compound & space group & case & method & remark & result & experiment \\
\hline
ordered Mg0.5Zn0.5O & R-3m & (0001) plane strained biaxially by -4.5%, remaining dimensions unchanged & HSE06@PBE & - & calculated lowest direct bandgap 5.529 eV & Mg0.5Zn0.5O (alloy, P63mc): band gap 4.5 eV (film) \\
kalsilite (KAlSiO4) & P63 & -2% biaxial strain in the (0001) plane & DFT-PBEsol & - & ε_s 6.0 & - \\
Cu3In2AlO6 & C2/m & +1.5% [001] uniaxial strain & PBEsol+D3 & doubtful & directional harmonic mean hole mass ⟨1/m_h*⟩⁻¹ 1.287 m0 & - \\
ordered GeS0.25Se0.5Te0.25 & Pm & -2% [010] uniaxial strain & rev-vdW-DF2 & - & maximum first-shell Se–neighbour separation r_max 2.613 Å; mean lateral strain ε_lat 0.879 % & - \\
Cs2CuF4 & I4/mmm & - & DFT-PBE & - & V/N 20.0 Å3/atom & - \\
CuAlAsBr & I212121 & +1.6% isotropic strain within the (001) plane & MS2 & - & calculated lowest direct bandgap 1.480 eV & - \\
In2O3 & Pbcn & - & HSE06@PBE & - & calculated lowest direct bandgap 2.447 eV & In2O3 (Ia-3): band gap 2.7 eV \\
In5AlSbPAs4 & Pm & - & PET-OMat-S (machine-learned potential) & - & V/N 29.0 Å3/atom & - \\
HfIr3 & Pm-3m & - & DFT (LDA) & without LO-TO splitting & ω_max(Γ) 185 1/cm & - \\
V6PdSi & Pm-3 & - & MACE-MPA-0 (machine-learned potential) & without LO-TO splitting & ω_max(Γ) 293 1/cm & - \\
MnO2 & P42nm & - & DFT-PBE & - & m_e* 1.29 m0 & - \\
Al4SeS3 & Pm & - & DFT-PBEsol & - & directional harmonic mean hole mass ⟨1/m_h*⟩⁻¹ 0.853 m0; modulus of rigidity (Hill average) 15.08 GPa; VRH Young's modulus 38.91 GPa; isotropic Poisson ratio (VRH) 0.290; longitudinal sound velocity v_l (polycrystalline) 4.513 km s⁻¹ & - \\
VFe & Pm-3m & -1% isotropic strain within the (001) plane & DFT (LDA) & - & net spin moment 0.35 μB per atom & unstrained VFe (CuZn type, Pm-3m): saturation moment per atom 0.49 μB (0 K, ordered state) \\
Ru2IrNi & Pmm2 & +1.5% axial strain along [100] at fixed cross-section & PET-OMat-S (machine-learned potential) & - & total energy per atom referenced to zero strain 4.119 meV per atom; uniaxial stress (+ tensile, − compressive) 6.405 GPa & - \\
WMoO6 & - & sheet & DFT-HSE06 & - & calculated band gap 2.45 eV & - \\
CuZn2AlSe4 & I-42m & - & PET-OMat-S (machine-learned potential) & - & enthalpy of formation -0.67 eV per atom & - \\
Ta2Nb2AsP3 & C2 & -2% uniaxial strain along [010] & PET-MAD-S 1.6 (machine-learned potential) & - & V/N 16.1 Å3/atom & - \\
ordered Hf0.25Zr0.75O2 & P-42m & - & DFT-r2SCAN & - & calculated lowest direct bandgap 4.792 eV & - \\
AlGaF6 & R-3 & +0.75% biaxial strain in the (0001) plane & DFT-PBE & - & calculated lowest direct bandgap 5.715 eV & - \\
LaLuAl2O6 & I-42m & -2% [110] uniaxial strain & MACE-MPA-0 (machine-learned potential) & - & total energy per atom referenced to zero strain 3.342 meV per atom; uniaxial stress (+ tensile, − compressive) -5.172 GPa & - \\
Sn & P63/mmc & - & DFT-PBE & - & mass density 5.409 g/cm^3; ⟨d_NN⟩ 2.867 Å; a-axis lattice constant 4.686 Å; lattice constant c 15.33 Å; Sn-site bond length averaged over the 4 nearest neighbours 2.871 Å & Sn (I41/amd): density 7304 kg/m³ (293 K) \\
ordered RuGe0.5Si0.5 & Pmn21 & -0.5% isotropic strain within the (001) plane & DFT-PBEsol & - & a-axis lattice constant 2.960 Å; unit-cell parameter b 5.832 Å; lattice constant c 6.397 Å; mass density 9.110 g/cm^3; ⟨d_NN⟩ 2.449 Å; smallest first-neighbour distance of ruthenium 2.430 Å & - \\
phenacite-type Ge3N4 & - & - & DFT-PBE & - & lowest optical phonon frequency at Γ (imaginary shown as negative) 105.2 1/cm & - \\
ordered Cd0.5Hg0.5Se & P-4m2 & - & DFT-PBEsol & - & a-axis lattice constant 4.333 Å; lattice constant c 6.103 Å; mass density 6.827 g/cm^3; ⟨d_NN⟩ 2.645 Å; smallest first-neighbour distance of cadmium 2.640 Å; maximum first-shell Cd–neighbour separation r_max 2.640 Å & - \\
CsBa2PI2 & P-6m2 & +3.38% shear strain between [0001] and [11-20] & B3LYP & - & calculated band gap 2.17 eV & - \\
GaB3N2P2 & P-6m2 & - & DFT (LDA) & - & directional harmonic mean hole mass ⟨1/m_h*⟩⁻¹ 0.182 m0; modulus of rigidity (Hill average) 31.52 GPa; VRH Young's modulus 84.55 GPa; stiffness matrix element C11 370.6 GPa; stiffness matrix element C12 271.5 GPa & - \\
NaCoV2O6 & C2/m & - & PBE+U & - & maximum site-projected spin moment 1.020 μB & - \\
CaMgAsBr & Pmm2 & at a pressure of 1 GPa & GW (G0W0 from LDA) & - & calculated band gap 1.82 eV & - \\
ordered LiCl0.75Br0.25 & C2/m & - & DFT-PBEsol & - & enthalpy of formation -1.83 eV per atom & - \\
Li2TaVO6 & P4/m & - & MS2 & - & directional harmonic mean hole mass ⟨1/m_h*⟩⁻¹ 1.805 m0 & - \\
CdCoBr4 & - & sheet & DFT-PBE & - & maximum site-projected spin moment 2.489 μB & - \\
MoAg & Pm-3m & - & DFT-PBE & - & enthalpy of formation 0.97 eV per atom & - \\